According to DFT-PBEsol, TiPdSi (P63mc) has an electronic DOS in a window of about ±0.2 eV centered on the Fermi energy of 0.393 states/eV per atom, a GH of 70.39 GPa, a Hill Young's modulus EH of 184.6 GPa, an elastic modulus C11 of 297.1 GPa, an elastic modulus C12 of 154.3 GPa and an elastic modulus C13 of 107.9 GPa.
At the DFT-PBEsol level, Al4ZrSiO10 (Amm2) shows an average volume per atom of 10 Å³ per atom.
At the DFT (r2SCAN) level, LaBiSc2O6 (R3, #146) (remark: without LO-TO splitting) shows a top zone-centre optical mode of 678 1/cm.
At the DFT (LDA) level, SnWMoS6 (Cm, #8) (under uniaxial strain of -1% in the [010] direction) shows a calculated energy band gap of 0.2 eV.
According to optPBE-vdW, AsScSeTe2 (R-3m, #166) has a calculated minimum vertical band gap of 0.374 eV.
According to PET-OMAD-S (machine-learned potential), B3AlAsSb3 (R3m, #160) has an average volume per atom of 19 Å³ per atom.
At the PET-OMat-S (machine-learned potential) level, Ni4Mg3In5 (P-43m, #215) shows an average volume per atom of 20 Å³ per atom.
According to BEEF-vdW, Li4SrAs2 (R-3m, #166) has a conduction-band effective mass of 0.40 m0.
According to hybrid DFT (HSE06), La2PdAgGe2 (P-6m2, #187) has a calculated energy band gap of 0.0 eV.
At the DFT (r2SCAN) level, MoAgNi2 (I-4m2, #119) shows a phonon-limited basal-plane resistivity at 300 K of 22.74 μΩ cm, a phonon contribution to the c-axis resistivity at 300 K of 90.18 μΩ cm, an electron-phonon interaction constant lambda of 0.355 and an electron mean free path at 300 K of 4.127 nm.
At the DFT (r2SCAN) level, CuNbO3 (C2/m, #12) ((001)-plane biaxial strain: -1%) (remark: without LO-TO splitting) shows a top zone-centre optical mode of 885 1/cm.
According to optB86b-vdW, SrThF6 (Fm-3m, #225) (remark: doubtful) has a harmonic average of the effective mass of holes over crystal directions of 1.874 m0.
According to PET-OMat-S (machine-learned potential), rhombohedral BaBiO3 (R-3) (-0.8% uniaxial strain along [0001]) has an average volume per atom of 17 Å³ per atom. As measured, unstrained BaBiO3 (R-3) has a volume of 16.58 Å³/atom (diffraction).
At the DFT-PBEsol level, TaPO (P2_1/c, #14) shows an average volume per atom of 14 Å³ per atom.
According to DFT (r2SCAN), Mg2CdHgZn2Te6 (P2, #3) (remark: without LO-TO splitting) has a top zone-centre optical mode of 264 1/cm.
At the DFT (LDA) level, BaLaSn2O6 (Fm-3m, #225) shows a calculated energy band gap of 0.0 eV.
According to DFT-PBEsol, LiSnP (P6_3mc, #186) has an electronic DOS in a window of about ±0.2 eV centered on the Fermi energy of 0.306 states/eV per atom, an elastic modulus C11 of 75.52 GPa, an elastic modulus C12 of 85.59 GPa, an elastic modulus C13 of 1.64 GPa, an elastic modulus C33 of 67.89 GPa and an elastic modulus C44 of 8.70 GPa.
At the TASK level, Sr3SeTe2 (P-3m1, #164) shows a conduction-band effective mass of 0.36 m0.
At the rVV10 level, MnNiSe2 (P-4m2, #115) (remark: without LO-TO splitting) shows a top zone-centre optical mode of 307 1/cm.
According to optB88-vdW, CsKH2 (R3m, #160) has a softest optical mode frequency at q = 0 (negative if unstable) of 58.61 1/cm.
At the hybrid DFT (HSE06) level, Cu2CoSiS4 (Pc, #7) (remark: not the ground state) shows a calculated energy band gap of 2.2 eV.
According to hybrid DFT (HSE06), MgSn (Pm-3m, #221) has an electronic DOS in a window of about ±0.2 eV centered on the Fermi energy of 0.399 states/eV per atom.
At the DFT (r2SCAN) level, Ag2ZnPbTe4 (I-42m, #121) (3 GPa) shows an electronic DOS in a window of about ±0.2 eV centered on the Fermi energy of 0.251 states/eV per atom.
According to HSE06+D3(BJ), GeAlSbSe (P3m1, #156) has a calculated energy band gap of 0.9 eV.
According to HSE12s, HfMoSe2Te2 (P-6m2) has a calculated energy band gap of 0.0 eV.
At the vdW-DF3-opt2 level, OsOCl2 (Immm, #71) shows an average volume per atom of 18 Å³ per atom.
At the hybrid DFT (HSE06) level, KNaTl2I4 (P2/m) shows a calculated energy band gap of 3.6 eV.
According to DFT (r2SCAN), Sr2NF (Fd-3m) has a cell parameter a of 10.64 Å, a density of 4.588 g/cc, a mean nearest-neighbour distance of 2.617 Å and a mean separation ⟨d⟩ between strontium and its 6 closest neighbors of 2.664 Å. As measured, it has a = 10.765 Å (single crystal, single-crystal X-ray diffraction).
According to optB86b-vdW, HfZr2Ta3Mn6 (Cmmm, #65) (remark: doubtful: it includes the strain energy of another functional's geometry) has a formation energy from the elements of -0.2 eV atom⁻¹.
According to hybrid DFT (HSE06), CeFeGe3 (I4mm) (-1% uniaxial strain along [001]) has an electronic DOS in a window of about ±0.2 eV centered on the Fermi energy of 0.342 states/eV per atom, an E_strain of 0.849 meV/atom and an applied uniaxial stress (σ > 0 for tension) of -1.623 GPa.
According to DFT (r2SCAN), LaTiPd2 (P4/mmm, #123) (lattice fixed to that of LaScPd2) has an electronic DOS in a window of about ±0.2 eV centered on the Fermi energy of 1.083 states/eV per atom, a directionally averaged bare plasma frequency of 4.435 eV, a bare in-plane plasma frequency ωp,ab of 4.872 eV, an unscreened plasma frequency along c of 3.396 eV, a bulk resistivity × MFP, directional mean of 10.60 10⁻¹⁶ Ω m² and a basal-plane ρλ of 9.238 10⁻¹⁶ Ω m².
At the DFT-PBEsol level, Ba3Hf2TiP6 (C2/m) shows an incompressibility of 77 GPa.